Simulation summary

Crystal; Symmetry; Theory; Remark; Result; measured
trigonal Ga3As2Sb; P31m, No. 157; r2SCAN; doubtful: the gap is so narrow that the bands may be crossed or inverted; theoretical smallest direct gap 0.098 eV; -
cubic sodium hydride; Fm-3m, No. 225; HSEsol; -; theoretical smallest direct gap 5.710 eV; -
cubic Cu3SbS4; P-43m, No. 215; HSE06; -; formation energy -0.3 eV/atom; Cu3SbS4 (I-42m): formation enthalpy = -248 kJ/mol, or -0.321 eV/atom (powder, 298 K, EMF)
monoclinic silver(I) metaphosphate; C2/m, No. 12; PBEsol; -; electron effective mass 0.41 m_e; -
KIBr; C2/m; PET-OMAD-S (machine-learned potential); -; bulk modulus 11 GPa; -
monoclinic ordered CsZnAs0.5P0.5; C2/m, No. 12; PBEsol; -; bulk modulus 36 GPa; -
CoAs2; P21/c; PBEsol; without LO-TO splitting; highest zone-center phonon 331 cm-1; -
tetragonal W4CuAl5; P4/mmm, No. 123; PET-OMat-S (machine-learned potential); without LO-TO splitting; highest zone-center phonon 346 cm-1; -